Calculated properties

Cs3SiS3 in C2/m | r2SCAN+rVV10 | average volume per atom 34 A^3/atom
Nb3SnH2 in Ama2 | r2SCAN | average volume per atom 13 A^3/atom
Ag2InSbS4 in Pmn21 | r2SCAN+rVV10 | average volume per atom 24 A^3/atom
BaSrNiRh in R3m | r2SCAN+rVV10 | average volume per atom 31 A^3/atom
Ba2CuMgNi2F14 in P-1 | r2SCAN+U | average volume per atom 13 A^3/atom
Ti2Ni4Al3 in P-3m1 | r2SCAN | average volume per atom 13 A^3/atom
NiRh3In4 in I4/mmm | r2SCAN | average volume per atom 16 A^3/atom
KTl2TaSe4 in I-42m | r2SCAN+rVV10 | average volume per atom 31 A^3/atom
SrTeF6 in C2/m | r2SCAN | average volume per atom 16 A^3/atom
Cs2CdO2 in C2/m | r2SCAN+rVV10 | average volume per atom 26 A^3/atom
KSb(NO3)F3 in Pbca | r2SCAN | average volume per atom 15 A^3/atom [experiment: volume = 15.63 Å³/atom (diffraction)]
HfPd7Sb2 in I4/mmm | r2SCAN | average volume per atom 18 A^3/atom